First-principles data

| Compound | Symmetry | Case | Functional | Remark | E$_{vac}$ − E$_{F}$ [eV] | measured |
|---|---|---|---|---|---|---|
| monoclinic TiW$_{3}$(100) surface | C2/m, #12 | 4.5 Å film | DFT-LDA | - | 4.56 | - |
| Mo2CoNi | Pmmm | (110) surface, 4.3 Å film | GGA-PBEsol | - | 4.92 | - |
| rhombohedral Li$_{2}$Mg$_{4}$CoAu(11$\bar{2}$0) surface | R$\bar{3}$m, #166 | 11.3 Å film | rev-vdW-DF2 | - | 3.99 | - |
| PtPdGeSi | P21/m | (010) surface, 5.4 Å film | GGA-PBEsol | - | 4.72 | - |
| orthorhombic PdSeS(100) surface | Pca2$_{1}$, #29 | 5.7 Å film | GGA-PBEsol | - | 4.94 | - |
| R8 Sn(11$\bar{2}$0) surface | R$\bar{3}$, #148 | 18.3 Å film, hydrogen-capped | GGA-PBEsol | - | 4.38 | - |
| PtFe3 | - | (111) film, about 8 Å thick, with Pd for the outermost Pt | GGA-PBEsol | - | 4.89 | - |
| HfZrN2 | P-6m2 | (11-20) surface, 9.5 Å film | DFT-LDA | - | 3.39 | - |
| orthorhombic ZrCoH$_{3}$(100) surface | Cmcm, #63 | 7.1 Å film | GGA-PBE | - | 3.72 | - |
| EuO | - | (110) slab, about 9 Å thick, with Ce for the outermost Eu | GGA-PBEsol | - | 2.44 | - |
| TaTe4 | P4/mcc | (100) surface, 13.2 Å film | GGA-PBEsol | - | 4.70 | - |
| CuO | - | two-dimensional crystal | GGA-PBE | - | 4.75 | - |
| NiFe | - | (101) slab, about 10 Å thick ({111} on the underlying cubic axes) | r²SCAN | - | 4.97 | - |
| GeS$_{2}$ | - | Ga at the Ge position (GaGe) in a sheet, 25% Ga | r²SCAN | - | 6.20 | - |
| orthorhombic YVAs$_{4}$(100) surface | Pmn2$_{1}$, #31 | 5.3 Å film | DFT-LDA | - | 4.33 | - |
| B2 NiAl | Pm-3m | (110) surface, 16.2 Å film | AM05 | - | 4.58 | work function = 4.81 eV (CsCl structure (B2), (110) face, photoemission low-energy cutoff) |
| tetragonal AgCuAl$_{2}$(110) surface | P4mm, #99 | 5.9 Å film | PBE+D3 | - | 4.37 | - |
| δ-TiH$_{2}$(111) surface | Fm$\bar{3}$m, #225 | 15.3 Å film | DFT-LDA | - | 4.63 | - |
| WMo | Cmmm | (010) surface, 18.0 Å film | optB88-vdW | - | 4.51 | - |
| hexagonal graphite (C) | - | two-dimensional crystal, 3 layers | HSE | - | 4.35 | C (P63/mmc): work function = 4.8 eV (film, 7 layers, Kelvin probe force microscopy in ultra-high vacuum) |
| WMo2 | Fmmm | (010) surface, 11.1 Å film | GGA-PBEsol | - | 4.70 | - |
| GeSb2Te4 | - | neutral Sb-on-Te antisite (next to 3 Ge and 3 Sb) in a sheet, 28-atom cell | DFT-LDA | doubtful | 5.31 | - |
| tetragonal Ti$_{2}$NbN$_{3}$(001) surface | I4/mmm, #139 | 6.4 Å film | r²SCAN | - | 2.97 | - |
| tetragonal TaP(110) surface | I4$_{1}$md, #109 | 7.1 Å film | r²SCAN | - | 4.13 | - |
| trigonal ordered W$_{0.5}$Mo$_{0.5}$N(10$\bar{1}$0) surface | P$\bar{3}$m1, #164 | 9.8 Å film | PBE+rVV10L | - | 4.52 | - |
| monoclinic MoP$_{2}$(100) surface | C2/m, #12 | 7.4 Å film | GGA-PBE | - | 4.63 | - |
| orthorhombic ordered Ta$_{0.5}$Nb$_{0.5}$P(010) surface | Pmm2, #25 | 14.9 Å film | GGA-PBE | - | 4.84 | - |
| hexagonal HfSi(10$\bar{1}$0) surface | P6$_{3}$/mmc, #194 | 9.7 Å film | WC | - | 4.52 | - |
| tetragonal TaNiAl$_{2}$(100) surface | I$\bar{4}$m2, #119 | 5.7 Å film | vdW-DF2 | - | 4.08 | - |
| rutile-type RhO$_{2}$(110) surface | - | 6.3 Å film | r²SCAN+rVV10 | - | 6.66 | - |
| V2ZnAl | P4/mmm | (110) surface, 7.3 Å film | GGA-PBEsol | - | 4.23 | - |
| Ge3SSeTe | P3m1 | sheet, 3 layers | rev-vdW-DF2 | doubtful | 6.08 | - |